{"formula": "Pb3Ti3O6(BO3)2", "sg": "P31m", "xc": "HSE06, on the structure from r²SCAN, of the electrons alone, at long wavelengths", "birefringence in HSE06": 0.023, "refractive index in HSE06": 2.159}
{"formula": "orthorhombic IrSBr", "sg": "Pmmn, orthorhombic", "xc": "r²SCAN+rVV10", "density [g/cm³]": 7.67, "energy above competing phases [meV/atom]": 25, "cohesive energy [eV/atom]": 4.49}
{"formula": "tetragonal ThCoBN", "sg": "P4/nmm, tetragonal", "xc": "phonons alone in r²SCAN, at 300 K", "mean free path of electrons at 300 K in r2SCAN [nm]": 7.5}
{"formula": "SrMg3Hg", "sg": "P4/nmm", "xc": "DFT (r2SCAN)", "volume [Å³ per atom]": 26.6}
{"formula": "orthorhombic Rb2YF5", "sg": "Cmcm, orthorhombic", "xc": "TASK", "calculated excess of the least direct gap over the band gap in TASK [eV]": 0.05}
{"formula": "K2CdF4", "sg": "I4/mmm", "xc": "DD-r²SCANH with spin-orbit coupling", "excess of the least direct gap over the band gap by DD-r2SCANH [eV]": 1.26}
{"formula": "LiTaSiO5", "sg": "Cc", "xc": "DFT (r2SCAN)", "energy of formation [eV per atom]": -2.98}
{"formula": "cubic Na3TaO4", "sg": "I-43m, cubic", "xc": "DFT (r2SCAN)", "static permittivity": 10.8}
{"formula": "Fr2NaAsI6", "sg": "Fm-3m", "xc": "DFT (r2SCAN)", "electronic permittivity by r2SCAN": 4.60}
{"formula": "orthorhombic TlIn2Br3", "sg": "Cmcm, orthorhombic", "xc": "optB86b-vdW", "volume [Å³ per atom]": 32.4}
{"formula": "tetragonal Ba4PtHg3", "sg": "P4/mmm, tetragonal", "xc": "r²SCAN+rVV10", "width of the hyperbolic range of photon energy [eV]": 0.00, "chroma C*": 4, "lightness L*": 76, "redness a*": -4, "yellowness b*": -1, "least plasma energy over polarisations [eV]": 4.02}
{"formula": "RbGeCl3", "sg": "P21/m", "xc": "hybrid DFT (HSE06)", "calculated band gap [eV]": 4.70, "lab value": "optical gap 3.9 eV (powder, UV-visible absorption edge)"}
{"formula": "hexagonal Sc2(CN2)3", "sg": "P6322, hexagonal", "xc": "DFT (r2SCAN)", "volume [Å³ per atom]": 13.4}
{"formula": "pilsenite (Bi4Te3)", "xc": "DFT (r2SCAN)", "plasmonic quality −ε1/ε2 at 633 nm": 0.37, "reflectance at 633 nm [%]": 75, "transmittance of daylight through a film 10 nm thick [%]": 9}
{"formula": "orthorhombic ScRu2Si2", "sg": "Pbcm, orthorhombic", "xc": "DFT (PBEsol)", "largest atomic moment [μB]": 0.34, "magnetisation [T]": 0.00, "size of the spin polarisation at Fermi level [%]": 0.0, "lead of parallel spins over the best other order [meV per magnetic atom]": -4}
{"formula": "tetragonal Li5Hg2Bi5", "sg": "P4/mmm, tetragonal", "xc": "r²SCAN+rVV10", "energy of formation [eV per atom]": -0.33}